CaGeSeO6 (P312, no. 149); hybrid DFT (HSE06); calculated smallest direct gap: 5.284 eV
MgCu2SiSSe3 (010) (Cm, no. 8), 11.9 Å film; hybrid DFT (HSE06); calculated smallest direct gap: 2.622 eV
CaGeO3 (001) (C2/c, no. 15), 8.0 Å film; hybrid DFT (HSE06); calculated smallest direct gap: 3.739 eV
MgPbSnSe3 (P3m1); hybrid DFT (HSE06); calculated smallest direct gap: 0.663 eV
Sc4N2Se3 (010) (C2/m, no. 12), 5.5 Å film; DFT (r2SCAN); calculated smallest direct gap: 0.832 eV
ordered GeSe0.5Te0.5 (Pmc21, no. 26); GW (G0W0@r2SCAN); calculated smallest direct gap: 1.070 eV
K2HOCl (P21/m, no. 11); DFT (r2SCAN); calculated smallest direct gap: 4.501 eV
Hf2PtSe3Te3 (Cm), sheet, 2 layers; HSE06+D3 (remark: doubtful: the cells may differ in a second way, such as a distortion that only some of them made, so their differences needn't come from the stated change); calculated smallest direct gap: 0.818 eV
ordered In0.6Al0.4As0.8Sb0.2 (Imm2, no. 44); HISS; calculated smallest direct gap: 1.219 eV; hole mass (harmonic mean over directions): 0.173 m_e
BaZrWN4 (P21/m), (100) surface, 10.9 Å film; hybrid DFT (HSE06); calculated smallest direct gap: 2.407 eV
AuGaS2 (R-3m), (11-20) surface, 5.4 Å film; hybrid DFT (HSE06) (remark: doubtful: the cell's symmetry or starting geometry may have kept it from a lower structure); calculated smallest direct gap: 2.362 eV
ordered WS1.5Te0.5 (Cm, no. 8); r2SCAN+D3(BJ)-ATM+SOC; calculated smallest direct gap: 1.217 eV
RbLaSe2 (11-20) (R-3m, no. 166), 13.2 Å film; DFT (r2SCAN); calculated smallest direct gap: 2.401 eV
Ga6PAs5 (Cm, no. 8); GLLB-SC; calculated smallest direct gap: 1.282 eV
ordered Ba0.5Sr0.5Te (11-20) (R3m, no. 160), 9.4 Å film; hybrid DFT (HSE06); calculated smallest direct gap: 2.623 eV
Ca2Ti3O8 (C2/m), (110) surface, 10.4 Å film; HISS; calculated smallest direct gap: 5.434 eV
ordered Hf0.5Ti0.5Se2 (C2/m, no. 12), freestanding sheet, 2 layers; HSE06+D3(BJ); calculated smallest direct gap: 0.590 eV
Sc2S3 (Fddd, no. 70); HISS; calculated smallest direct gap: 2.520 eV [observed: band gap 2.8 eV]
Ca2HfPbO6 (010) (P21/c, no. 14), 8.7 Å film; HISS; calculated smallest direct gap: 3.925 eV
Rb2MgCl2I2 (100) (I4/mmm, no. 139), 10.2 Å film; HISS+SOC; calculated smallest direct gap: 4.519 eV
KAuCl2 (100) (C2/m, no. 12), 12.2 Å film; WC; calculated smallest direct gap: 3.712 eV
K2AgVS4 (Fddd), (010) surface, 16.1 Å film; hybrid DFT (HSE06); calculated smallest direct gap: 1.883 eV
CsTlF2 (001) (C2/m, no. 12), 10.8 Å film; hybrid DFT (HSE06); calculated smallest direct gap: 4.835 eV
ordered In0.4Al0.6P0.8Sb0.2 (R3m, no. 160); sX-LDA; calculated smallest direct gap: 0.775 eV; hole mass (harmonic mean over directions): 0.275 m_e
AgAlSe2 (P42/m), (101) surface, 12.9 Å film; HSEsol; calculated smallest direct gap: 3.492 eV [observed: bulk AgAlSe2 (I-42d): band gap 2.7 eV (powder, diffuse reflectance)]
SrZn2F6 (C2/m), (010) surface, 4.0 Å film; HISS; calculated smallest direct gap: 7.944 eV
CoPSe (001) (Pbca, no. 61), 16.6 Å film; HSE12; calculated smallest direct gap: 1.832 eV
Ca5As4P4 (010) (C2/m, no. 12), 18.1 Å film; DFT (r2SCAN); calculated smallest direct gap: 1.447 eV
CuCoS2 (11-20) (R-3m, no. 166), 14.9 Å film; r2SCAN+rVV10; calculated smallest direct gap: 0.417 eV
TaTe4I (P-1, no. 2), freestanding sheet, 2 layers; HSE06+D3; calculated smallest direct gap: 0.992 eV
ordered InGa0.5Al0.5Se3 (001) (C2/c, no. 15), 10.5 Å film; DFT (r2SCAN); calculated smallest direct gap: 1.734 eV
Ba4P2O (110) (Cmce, no. 64), 16.2 Å film; HLE16; calculated smallest direct gap: 1.527 eV